First-principles data

tetragonal NiAl$_4$(110) surface (I4/mmm), film thickness 3.9 Å by DFT-HSE06 → work function 4.52 eV
rock salt PbSe by DFT-PBEsol → mean atomic volume 28.4 Å³/atom [experimental value: volume 28.45 Å³/atom (120 K, diffraction)]
hexagonal VRh$_3$(0001) surface (P6$_3$/mmc), film thickness 6.4 Å by DFT-r2SCAN → average nearest-neighbour interatomic distance 2.559 Å, distance between the top and bottom atomic planes of the slab 4.224 Å, minimum nearest-neighbour distance 2.512 Å
YCu4 (I4/mmm), Lu substituting for Y, 25% Lu by DFT-PBEsol → electronic density of states near the Fermi level (within about 0.4 eV) 0.445 states/eV per atom
monoclinic Rb$_2$SrZn$_2$SeS$_3$ (Cm) by DFT-r2SCAN → avg. NN distance (S) 2.322 Å, avg. NN distance (Se) 2.546 Å
triclinic Pb$_6$STe$_5$ (P$\bar{1}$) by mBJ → calculated largest gap near E$_F$ 1.177 eV, calculated energy gap between occupied and unoccupied states 1.177 eV
Hf$_3$RuZn$_2$, (110)-oriented slab, ca. 9 Å thick by DFT-PBEsol → a 4.573 Å, lattice parameter b 9.776 Å, average nearest-neighbour interatomic distance 2.734 Å, distance between the outermost atomic planes 6.963 Å
rhombohedral YInSe$_3$(11$\bar{2}$0) surface (R3c), film thickness 10.6 Å by DFT-r2SCAN → calculated energy gap 1.51 eV